DFT results

With HISS+SOC, we obtain for SrSb2O4 (space group C2/m, #12) a calculated smallest direct gap of 4.618 eV.

Calculations on Be2SSe (space group I-42d) (at 4 GPa) with WC yield a calculated smallest direct gap of 4.216 eV.

Calculations on ZnHgCdTe3 (space group P3m1, #156) with DFT-PBEsol (remark: doubtful: the gap is so narrow that the bands may be crossed or inverted) yield a calculated smallest direct gap of 0.096 eV.

With DD-r2SCANH, we obtain for BaCa2F6 (space group Immm) a calculated smallest direct gap of 12.10 eV.

With DFT-HSE06, we obtain for Sc2CdO4 (space group R3m) (on the lattice of Sc2ZnO4) a calculated smallest direct gap of 4.029 eV.

With DFT-HSE06, we obtain for pyrochlore lutetium dititanate a calculated smallest direct gap of 4.360 eV.

Calculations on 2H-tungsten disulphide (space group P6_3/mmc, #194) (shear strain of +2.4% between the [0001] and [11-20] directions) with r2SCAN+D3(BJ) yield a calculated smallest direct gap of 1.895 eV. Experimentally, unstrained WS2 (P63/mmc) has a smallest direct gap of 1.97 eV (spectroscopic ellipsometry).

Calculations on Cu2B2S3Se (space group C2, #5) ((001) plane strained biaxially by +2%, remaining dimensions unchanged) with DFT-HSE06 yield a calculated smallest direct gap of 2.674 eV.

Calculations on ZrLi2K2Se4 (space group C2/m, #12) with HSE12 yield a calculated smallest direct gap of 1.982 eV.

With GW (G₀W₀@HSE06), we obtain for ZrTi2Sr3O9 (space group P-3m1, #164) (under biaxial strain of -1.2% in the (0001) plane) a calculated smallest direct gap of 4.505 eV.

With sX-LDA, we obtain for CdBaB2O5 (space group C2, #5) a calculated smallest direct gap of 4.641 eV.

Calculations on CaSnN2 (space group I-42d) with r2SCANh yield a calculated smallest direct gap of 2.382 eV. In the lab, CaSnN2 (R-3m) shows a band gap of 2.3 eV (UV-vis diffuse reflectance).

With DFT-HSE06, we obtain for Be3Hg3Se4Te2 (space group P3m1, #156) a calculated smallest direct gap of 0.375 eV and a hole mass (harmonic mean over directions) of 0.249 m_e.

With LC-ωPBE, we obtain for dimagnesium silicide (Mg2Si) (space group Fm-3m, #225) (under biaxial strain of -1% in the (001) plane) a calculated smallest direct gap of 7.016 eV. Measurements on unstrained Mg2Si (Fm-3m) find a smallest direct gap of 2.17 eV.

Calculations on Zn4Te3O (space group P-43m, #215) with DFT-HSE06 (remark: doubtful) yield a calculated smallest direct gap of 0.575 eV.

Calculations on BaSeI (space group Immm, #71) with r2SCAN0 yield a calculated smallest direct gap of 3.979 eV.